Computed values

According to DFT (PBEsol), rhombohedral Cu2 Ir1 N6 Re1 (R-3, #148) (pressurized to 4 GPa) has a volume per atom of 9.9 Å³/atom.

According to DFT (PBE), monoclinic Ga3 Lu1 O6 (Cm, #8) has a calculated band-gap energy of 2.36 eV.

At the DFT (PBE) level, CdPt7 (Fm-3m) (remark: doubtful) shows an electronic density of states near the Fermi level (within about 0.2 eV) of 1.107 states/eV per atom.

According to DFT (PBEsol), tetragonal Hf1 O6 Pb1 Sn1 Sr1 (P4/mmm, #123) has a ΔE_f of -2.45 eV/atom.

According to DFT (PBE), RuPdSi2 (Pmn21) has a crystal density of 7.719 g cm⁻³, a nearest-neighbor distance averaged over all atoms of 2.424 angstrom, a unit cell dimension a of 3.122 angstrom, a b of 5.620 angstrom, a lattice parameter c of 6.466 angstrom and a Ru-site bond length averaged over the 10 nearest neighbours of 2.670 angstrom.

According to DFT (r2SCAN), cubic Co1 Ru1 Si1 Zn1 (F-43m, #216) (pressurized to 6 GPa) has a density of states at the Fermi energy of 0.902 states/eV per atom, a Fermi velocity averaged over the Fermi surface of 4.093 10⁵ m/s, a spin polarization around the Fermi energy of -48.60 % and a largest local magnetic moment (spin contribution) of 1.577 μ_B.

At the DFT (PBEsol) level, Co5Ag2Cu (P3m1) (-2.25% biaxial strain in the (0001) plane) shows a magnetic moment per atom of 0.99 μ_B/atom.

At the DFT (PBEsol) level, CeB3C3 (R3m) shows a ΔE_f of -0.09 eV/atom.

According to DFT (PBE), 3R-CuInO2 (under uniaxial strain of -1% in the [0001] direction) has a min. optical phonon freq. at Γ (imag. as negative) of 121.6 cm^-1.

According to DFT (r2SCAN), monoclinic Hg1 Mg3 S2 Se2 (Cm, #8) has a volume per atom of 25.1 Å³/atom.

According to PBEsol+D3, rhombohedral Mg1 O2 Zn1 (R-3m, #166) has a volume per atom of 9.4 Å³/atom.

According to DFT (PBE), a 2D form of Ni1 O1 (+2% in-plane biaxial strain) has a spin polarization around the Fermi energy of -50.66 %, a largest local magnetic moment (spin contribution) of 0.955 μ_B, a strain energy per atom of 16.41 meV atom⁻¹ and a mean in-plane stress (σ_xx + σ_yy)/2 (negative in compression) of 3.431 N/m.

At the DFT (r2SCAN) level, Cd2Hg5Se7 (R3m) shows a volume per atom of 29.5 Å³/atom.

At the DFT (PBEsol) level, rhombohedral N4 Si2 Zr1 (R3m, #160) shows a min. optical phonon freq. at Γ (imag. as negative) of 135.1 cm^-1 and a direction-averaged optical dielectric constant of 7.959.

According to DFT (LDA), rhombohedral Cd1 Mg1 S6 Zn4 (R3m, #160) has a unit cell dimension a of 3.827 angstrom, a lattice parameter c of 56.84 angstrom, a crystal density of 4.082 g cm⁻³, a nearest-neighbor distance averaged over all atoms of 2.320 angstrom, a minimum first-shell distance around S of 2.288 angstrom and a maximum first-shell S–neighbour separation r_max of 2.483 angstrom.

According to MACE-MPA-0+D3(BJ) (machine-learned potential), CaAl2HfO6 (R32) has a ΔE_f of -3.32 eV/atom.

According to DFT (PBE), wurtzite CuCl (P63mc) (remark: doubtful) has a direction-averaged optical dielectric constant of 5.322 and a static refractive index n(0) averaged over directions of 2.307. Experimentally, CuCl (F-43m) has an electronic permittivity of 3.7. Experimentally, CuCl (cubic, F-43m) has a refractive index of 1.93.

At the DFT (r2SCAN) level, PbSnSe2 (R-3m) shows a calculated band-gap energy of 0.00 eV.

At the DFT (PBE) level, a 2D form of In2 S1 Se1 Te1 (remark: doubtful) shows an electron work function of 5.70 eV.

At the DFT (r2SCAN) level, Na2TaNbO6 (P4/mmm) (remark: doubtful: it includes the strain energy of another functional's geometry) shows a ΔE_f of -2.80 eV/atom.

At the PET-OMat-S (machine-learned potential) level, In2GaAlSb4 (Fmm2) shows a compression modulus of 40 GPa.

According to AM05, tetragonal Pb5 S1 Te4 (I4/mmm, #139) (biaxially strained by +2% in the (001) plane) (remark: doubtful) has a hole eff. mass (directional harmonic avg.) of 0.135 m₀.

At the DFT (PBEsol) level, Hf2ZrMoN4 (P4mm) shows an electronic density of states near the Fermi level (within about 0.2 eV) of 0.455 states/eV per atom.

According to DFT (PBEsol), B2 TaRu (Pm-3m) has a volume per atom of 15.5 Å³/atom. Experimentally, TaRu (Pm-3m) has a volume of 16.19 Å³/atom (diffraction).